First-principles data

orthorhombic HfCoGa2 [Cmcm, No. 63]
functional: HSE06 hybrid DFT
volume per atom: 15.0 Å³/atom
lab value: HfCoGa2 (I4mm): volume 15.17 Å³/atom (diffraction)

tetragonal Ti2Fe2RhPdAl2 [P-4m2, No. 115]
functional: DFT (PBEsol)
unit-cell edge length a: 4.200 angstrom
unit-cell parameter c: 5.958 angstrom
mass per unit volume: 7.436 g cm⁻³
average nearest-neighbor distance ⟨dNN⟩: 2.565 angstrom

VAlF5 [Immm]
functional: DFT-LDA
maximum spin magnetic moment on a single atom: 2.183 μB

AlAsS2 [P2/c]
functional: DFT (PBEsol)
volume per atom: 19.1 Å³/atom

Hg4STe3 [P3m1]
functional: r2SCAN meta-GGA
remark: without LO-TO splitting
highest optical phonon frequency at Γ: 237 cm^-1

orthorhombic RuSnPb [Ima2, No. 46]
functional: DFT (PBEsol)
volume per atom: 20.3 Å³/atom

orthorhombic In3GaP4 [Amm2, No. 38], +0.75% biaxial strain in the (001) plane
functional: DFT (PBEsol)
average electron effective mass: 0.06 m_e

monoclinic C8H2Cl4O4 [C2/m, No. 12], at 6 GPa
functional: r2SCAN+D3(BJ)
mh* (harmonic average over directions): 2.160 m_e

monoclinic Cr2CdC [Cm, No. 8], spins 120° spiral
functional: rVV10
remark: doubtful: it includes the strain energy of another functional's geometry
ΔE relative to the FM-initialised state: 0.236 meV per Cr atom

monoclinic Ca2Fe2Ge2N [C2/m, No. 12]
functional: MACE-MPA-0 (machine-learned potential)
softest optical mode frequency at q = 0 (negative if unstable): 102.0 cm^-1

triclinic Ba8Cd3Cu3Zn2 [P1, No. 1]
functional: r2SCAN meta-GGA
volume per atom: 36.3 Å³/atom

TaNb3W2Mo6 [Immm], at 12 GPa
functional: r2SCAN meta-GGA
unit-cell edge length a: 4.479 angstrom
b: 8.872 angstrom
unit-cell parameter c: 9.471 angstrom
mass per unit volume: 12.38 g cm⁻³
average nearest-neighbor distance ⟨dNN⟩: 2.710 angstrom
shortest Nb–X distance (X in the first shell): 2.707 angstrom

tetragonal GaAlTe2 [I4/mcm, No. 140]
functional: r2SCAN meta-GGA
mh* (harmonic average over directions): 0.385 m_e

cubic Ba2SrIrSe6 [Fm-3m, No. 225]
functional: GAM
ΔHf: -0.72 eV per atom

monoclinic Ba2BiTaO6, -1.5% biaxial strain in the (010) plane
functional: MACE-MPA-0 (machine-learned potential)
volume per atom: 16.1 Å³/atom

tetragonal K2InBr4Cl [I4mm, No. 107]
functional: PET-OMat-S (machine-learned potential)
volume per atom: 38.1 Å³/atom

alpha-Fe, -0.8% uniaxial strain along [111]
functional: DFT (PBEsol)
volume per atom: 10.8 Å³/atom
lab value: unstrained Fe (Im-3m): volume 11.78 Å³/atom (diffraction)

La2CdO4 [Cmce], on the lattice of La2CuO4
functional: HSE06 hybrid DFT
median optical transition energy: 9.709 eV

monoclinic PbCd2ZnSe4 [Cm, No. 8], +1.6% biaxial strain in the (010) plane
functional: DFT (PBEsol)
strain energy: 2.768 meV atom⁻¹
average of the two in-plane principal stresses (tension taken as positive): 1.063 GPa

rhombohedral V2AlC [R-3m, No. 166]
functional: vdW-DF-cx
remark: doubtful: it includes the strain energy of another functional's geometry
ΔHf: -0.50 eV per atom
lab value: V2AlC (P63/mmc): formation enthalpy -188.3 kJ/mol (298 K, from measured equilibrium temperature)

orthorhombic Pt2Ni [Cmcm, No. 63], on the lattice of Ir2Ni
functional: DFT (PBEsol)
average nearest-neighbor distance ⟨dNN⟩: 2.595 angstrom
⟨d⟩ from the Pt site to its 12 NNs: 2.641 angstrom

rhombohedral In6WO12 [R-3, No. 148]
functional: HSE06 hybrid DFT
volume per atom: 12.3 Å³/atom
lab value: volume 12.19 Å³/atom (diffraction)

delafossite LaCuO2 [R-3m]
functional: r2SCAN0
calculated smallest valence-to-conduction band gap at the same k-point: 5.069 eV

monoclinic Cd4Sn2S3Se3 [Cm, No. 8]
functional: TM
average DOS within approximately ±0.4 eV of the Fermi level: 0.129 states/eV per atom

trigonal LiTlTiF6 [P312, No. 149]
functional: HSE06 hybrid DFT
calculated bandgap: 5.14 eV

2H-NbSe2 [P6_3/mmc, No. 194]
functional: MS-B86bl
average DOS within approximately ±0.2 eV of the Fermi level: 0.911 states/eV per atom

tetragonal MnAu4In3 [I4/mmm, No. 139]
functional: OFR2
average DOS within approximately ±0.2 eV of the Fermi level: 0.355 states/eV per atom
spin polarization P close to the Fermi level: -22.87 %
maximum spin magnetic moment on a single atom: 3.967 μB

trigonal LuCuCdAs2 [P3m1, No. 156]
functional: PET-MAD-S 1.6 (machine-learned potential)
softest optical mode frequency at q = 0 (negative if unstable): 61.14 cm^-1

cubic Cr3Co [Pm-3n, No. 223], +0.8% uniaxial strain along [001]
functional: DFT (PBEsol)
mass per unit volume: 8.162 g cm⁻³
average nearest-neighbor distance ⟨dNN⟩: 2.281 angstrom
shortest Co–X distance (X in the first shell): 2.474 angstrom
longest center-to-vertex distance in the Co coordination polyhedron: 2.492 angstrom
average transverse strain: -0.187 %

Ga5Al3Bi8 [R3m]
functional: LAK
calculated bandgap: 0.00 eV

monoclinic C8H4As2 [P2_1/c, No. 14], at 4 GPa
functional: HSE06+D3
longest center-to-vertex distance in the H coordination polyhedron: 1.081 angstrom
volumetric strain: -24.71 %

triclinic C13H6Se12 [P-1, No. 2]
functional: TM
remark: doubtful: it includes the strain energy of another functional's geometry
ΔHf: 0.37 eV per atom